Compound & Space group & System & Theory & Remark & Result & experimental value \\
\hline
SrAu2Al3 & P6/mmm, #191 & - & PBEsol & - & D(E) averaged from about 0.2 eV below to about 0.2 eV above E_F 0.340 states/eV per atom; isotropic shear modulus μ (Hill approximation) 47.37 GPa; aggregate Young's modulus Y (VRH) 120.8 GPa; elastic constant C11 134.7 GPa; elastic constant C12 49.97 GPa; elastic constant C13 63.50 GPa & - \\
RhPtAl2 & Cmmm, #65 & - & SevenNet-0 (machine-learned potential) & doubtful: it relaxed to a cell whose proportions differ from the given one's by over 8% & lowest optical-branch frequency at the BZ center (negative for an imaginary mode) 76.68 cm^-1 & - \\
Li3AuCl4 & R3m, #160 & - & HSE06 & - & formation energy -1.5 eV per atom & - \\
Ti3Mo2Si2C7 & R3m & -2.25% biaxial strain in the (0001) plane, other dimensions held & HSE12 & - & calculated electronic band gap 0.0 eV & - \\
RuTiAl & I4mm, #107 & sheared by +6.75% between the [110] and [001] axes & PBEsol & without LO-TO splitting & maximum zone-center phonon frequency (no LO-TO splitting) 393 cm^-1 & - \\
YMn2Ga2C & P4/mmm, #123 & uniaxial [100] strain of -2% & PBEsol & - & cell volume per atom 13 A^3/atom & - \\
Mn3GaC & Pm-3m, #221 & - & LDA & - & D(E) averaged from about 0.4 eV below to about 0.4 eV above E_F 1.054 states/eV per atom; spin polarization ratio near the Fermi energy -34.10 %; largest local spin magnetic moment μ_spin 1.916 μ_B & ordered moment 1.8 μB (for Mn, neutron diffraction) \\
GaAlNSb & Pmn21, #31 & - & r2SCAN & doubtful: it relaxed to a cell whose proportions differ from the given one's by over 8% & compression modulus 38 GPa & - \\